DFT results

As measured, unstrained CrSi2 (P6222) has a smallest direct gap of 0.67 eV (optical absorption). Within GGA-PBE, C40 CrSi₂ ((0001) biaxial strain, ε_∥ = -2.25%, ε_⊥ = 0) is found to have a calculated minimum vertical band gap of 0.616 eV. Within PET-OMat-S (machine-learned potential), trigonal Ga₃Al₃N₅Sb (space group P3m1, trigonal) (remark: without LO-TO splitting) is found to have a highest-frequency Γ mode without LO–TO splitting of 737 1/cm. Within vdW-DF-cx, tetragonal Cr₄SeTe₃ (space group P4mm, tetragonal) (remark: not the ground state) is found to have a total magnetic moment per atom of 0.17 μB/atom. MnPdNi2 (space group P4mm) was studied in GGA-PBE, where its total magnetic moment per atom equals 1.34 μB/atom. Na8GaNbO8 (space group C2/m) was studied in GGA-PBE, where its density of electronic states g(E) within roughly 0.4 eV on either side of the Fermi level equals 0.257 states/eV per atom. hexagonal TaCu (space group P6̄m2, hexagonal) was studied in GGA-PBEsol, where its cell volume per atom equals 15.0 Å³/atom. Within GLLB-SC, monoclinic Ge₂SiN₄ (space group P2₁/m, monoclinic) ((001) biaxial strain, ε = +2.4%) is found to have a m_h* (harmonic average over directions) of 1.366 m₀. Within GGA-PBEsol, monoclinic K₂VNbO₆ (space group Pm, monoclinic) is found to have a wavenumber of the lowest-lying optical phonon at the Brillouin zone centre (negative if imaginary) of -323.6 1/cm. Measurements on unstrained CdGa2Se4 (I-4) find a smallest direct gap of 2.5 eV (direct, photoconductivity). Within HSE06@PBE, defect chalcopyrite CdGa₂Se₄ ((110) biaxial strain, ε = +1.5%) is found to have a calculated minimum vertical band gap of 2.142 eV. monoclinic Ti₂IrPtSi₄ (space group Pm, monoclinic) ((100) biaxial strain, ε_∥ = +3%, ε_⊥ = 0) was studied in SCAN, where its density of electronic states g(E) within roughly 0.2 eV on either side of the Fermi level equals 0.489 states/eV per atom, its ΔE vs. the undeformed cell equals 29.58 meV atom⁻¹ and its mean biaxial stress (tension positive) equals 10.90 GPa. monoclinic Mg₅ZnO₆ (space group C2/m, monoclinic) ((010) biaxial strain, ε = +1.5%) was studied in GGA-PBE (remark: doubtful), where its m_h* (harmonic average over directions) equals 1.512 m₀. Within SevenNet-0 (machine-learned potential), cubic In₃GaP₄ (space group P4̄3m, cubic) (remark: without LO-TO splitting) is found to have a highest-frequency Γ mode without LO–TO splitting of 310 1/cm. AgCuO2 (space group C2/m) was studied in PBE+rVV10L, where its density of electronic states g(E) within roughly 0.2 eV on either side of the Fermi level equals 0.347 states/eV per atom and its Fermi velocity averaged over the Fermi surface equals 2.119 10⁵ m/s. In the lab, Ge (Fd-3m) at ambient pressure shows a volume of 22.64 Å³/atom (298 K, diffraction). 4H-Ge (space group P6₃/mmc, hexagonal) (at 8 GPa) was studied in PBE+D3(BJ), where its cell volume per atom equals 21.1 Å³/atom. Within rev-vdW-DF2, tetragonal SnGeO₂ (space group P4/nmm, tetragonal) ((001) biaxial strain, ε = +3%) is found to have a wavenumber of the lowest-lying optical phonon at the Brillouin zone centre (negative if imaginary) of -123.6 1/cm. Within GGA-PBEsol, HgZnTe2 (space group P3m1) (remark: without LO-TO splitting) is found to have a highest-frequency Γ mode without LO–TO splitting of 172 1/cm. Al3NP2 (space group I-4m2) was studied in r²SCAN, where its second-order elastic constant C33 equals 146.8 GPa, its second-order elastic constant C44 equals 78.97 GPa, its isotropic Poisson ratio (VRH) equals 0.266, its empirically estimated Vickers hardness equals 9.612 GPa, its polycrystalline longitudinal sound velocity equals 8.697 km s⁻¹ and its shear sound speed (polycrystalline) equals 4.911 km s⁻¹. Within PET-MAD-S 1.6 (machine-learned potential), CdHgS2 (space group R3m) (+0.5% uniaxial strain along [11-20]) is found to have a wavenumber of the lowest-lying optical phonon at the Brillouin zone centre (negative if imaginary) of 26.08 1/cm. Within r²SCAN, rhombohedral MoIr (space group R3̄m, rhombohedral) ((0001) biaxial strain, ε = +1.5%) is found to have a density of electronic states g(E) within roughly 0.2 eV on either side of the Fermi level of 0.760 states/eV per atom, a Fermi velocity averaged over the Fermi surface of 6.523 10⁵ m/s, a ΔE vs. the undeformed cell of 13.64 meV atom⁻¹ and a mean biaxial stress (tension positive) of 9.681 GPa. cubic Pb₂TiSnO₆ (space group Fm3̄m, cubic) was studied in GGA-PBE, where its Voigt–Reuss–Hill shear modulus equals 35.80 GPa, its aggregate Young's modulus Y (VRH) equals 99.90 GPa, its second-order elastic constant C11 equals 262.9 GPa, its second-order elastic constant C12 equals 106.7 GPa and its second-order elastic constant C44 equals 19.95 GPa. Within PBE+D3(BJ), trigonal AlB₃N₂P₂ (space group P3m1, trigonal) (at 1 GPa) is found to have a cell volume per atom of 9.6 Å³/atom. Within DFT-LDA, InBAsSb (space group R3m) is found to have a density of electronic states g(E) within roughly 0.2 eV on either side of the Fermi level of 0.353 states/eV per atom and a Fermi velocity averaged over the Fermi surface of 8.694 10⁵ m/s. Within GGA-PBE, an isolated sheet of CuInSe₂ is found to have a mean nearest-neighbor separation of 2.635 Å, a thickness between the outermost atoms of 3.258 Å, an a-axis length of 4.141 Å and an avg. NN distance at the Se site (4 neighbors) of 2.635 Å. tetragonal Sr₂NbTiO₆ (space group P4/mmm, tetragonal) ((001) biaxial strain, ε = -1%) was studied in SevenNet-l3i5 (machine-learned potential), where its ΔE vs. the undeformed cell equals 2.896 meV atom⁻¹ and its mean biaxial stress (tension positive) equals -3.640 GPa. When HfO2 (phase not stated) is measured, the formation enthalpy is -1118 kJ/mol. Within r²SCAN, cubic HfO2 (space group Fm-3m) is found to have a formation energy of -3.85 eV atom⁻¹. orthorhombic EuNi₄Si₂ (space group Pnma, orthorhombic) was studied in PBE+U, where its a-axis length equals 11.41 Å, its unit-cell edge length b equals 3.871 Å and its lattice parameter c equals 8.985 Å. rhombohedral Tl₃AsSe₃ (space group R3m, rhombohedral) was studied in GGA-PBE, where its formation energy equals -0.31 eV atom⁻¹. hexagonal Cd₃BiPAs₂ (space group P6̄m2, hexagonal) was studied in GGA-PBE, where its density of electronic states g(E) within roughly 0.2 eV on either side of the Fermi level equals 0.216 states/eV per atom. Within r²SCAN, monoclinic Pt₂Pd₂GeSi₃ (space group Pm, monoclinic) (at 20 GPa) is found to have an a-axis length of 5.449 Å, a unit-cell edge length b of 3.460 Å, a lattice parameter c of 5.915 Å, a D_calc of 11.32 g/cm³, a mean nearest-neighbor separation of 2.398 Å and a shortest center-to-vertex distance in the Pt coordination polyhedron of 2.390 Å. tetragonal Mn₆RuPtN₂ (space group P4/mmm, tetragonal) was studied in SevenNet-0 (machine-learned potential), where its wavenumber of the lowest-lying optical phonon at the Brillouin zone centre (negative if imaginary) equals -114.7 1/cm. Measurements on Sn (phase not stated) find a density of 7.3 g/cm³ (293 K, higher of two allotrope values). Within DFT-LDA, tetragonal Sn (space group I4/mmm, tetragonal) is found to have a D_calc of 5.549 g/cm³, a mean nearest-neighbor separation of 2.784 Å, an a-axis length of 7.887 Å, a lattice parameter c of 4.568 Å and an avg. NN distance at the Sn site (4 neighbors) of 2.801 Å. In the lab, SrF2 (Fm-3m) shows a volume of 16.26 Å³/atom (diffraction). cubic SrF2 (space group Fm-3m) was studied in PET-OMat-S+D3(BJ) (machine-learned potential), where its cell volume per atom equals 16.5 Å³/atom.